Simulation summary

HSE run on Na₂GeBr₃Cl₂I [Cm] (remark: doubtful: it includes the strain energy of another functional's geometry) finished: formation energy per atom = -1.07 eV atom⁻¹
GGA-PBEsol run on Ta3Nb2CrC6 [P3m1], -4.5% uniaxial strain along [1-100] finished: volume per atom = 10.4 Å3/atom
r²SCAN run on CsOsF₆ [R3̄m] (remark: doubtful: two programs disagree under PBEsol) finished: formation energy per atom = -2.38 eV atom⁻¹
r²SCAN run on Cu₂GeSe₃ [Cc] finished: a-axis length = 6.787 Å, lattice parameter b = 11.82 Å, unit cell dimension c = 6.829 Å, crystallographic density D_x = 5.603 g/cc, mean nearest-neighbor separation = 2.386 Å, conventional-cell β = 109.2 degrees; vs observed: a = 6.77, b = 11.862, c = 6.771 Å (single crystal, 293 K, single-crystal X-ray diffraction, on the paper's own axes); Cu2GeSe3 (tetragonal): density = 5.57 g/cm³ (experimental, not X-ray)
MACE-MPA-0 (machine-learned potential) run on Co₁₀Au₂In₃Bi [Pmmm] finished: B_0 = 146 GPa
GGA-PBEsol run on ZrMnGe [I4/mmm], +2.25% uniaxial strain along [001], other dimensions held finished: mean density of states in a window of roughly ±0.2 eV centred on E_F = 0.729 states/eV per atom, spin polarization P close to the Fermi level = 20.35 %, largest atomic spin magnetic moment = 2.023 Bohr magnetons, MAE per atom (> 0 for easy axis) = 0.128 meV/atom, MAE per unit volume (positive for easy-axis anisotropy) = 1.259 MJ/m³, orbital moment of the most magnetic element = 0.014 Bohr magnetons
GGA-PBEsol run on Ru₄Cu [Immm], -2.4% (001) biaxial strain finished: mean density of states in a window of roughly ±0.2 eV centred on E_F = 0.962 states/eV per atom, E_strained − E_unstrained = 30.09 meV/atom, mean in-plane stress (negative in compression) = -15.73 GPa
PET-OMAD-S (machine-learned potential) run on PbCd6S3Se4 [R3m] finished: G_VRH = 29.27 GPa, Young's modulus E in the Hill approximation = 76.94 GPa, C11 = 105.5 GPa, C12 = 48.98 GPa, C13 = 52.52 GPa, C33 = 101.9 GPa
r²SCAN run on Mo₄Ru₆CoNi [Cm], -1.5% [001] uniaxial strain finished: a-axis length = 26.17 Å, lattice parameter b = 2.743 Å, unit cell dimension c = 4.640 Å, crystallographic density D_x = 11.22 g/cc, mean nearest-neighbor separation = 2.611 Å, min. Ru–1NN distance = 2.531 Å
PET-OMat-S (machine-learned potential) run on InGa2BN4 [R3m] finished: volume per atom = 11.3 Å3/atom
GW (G₀W₀@r²SCAN) run on Cd₄SSe₂Te [Amm2], at 2 GPa finished: calculated VBM–CBM gap = 1.17 eV
SCAN run on Sn₈Si₇C [R3m], at 4 GPa finished: calculated VBM–CBM gap = 0.00 eV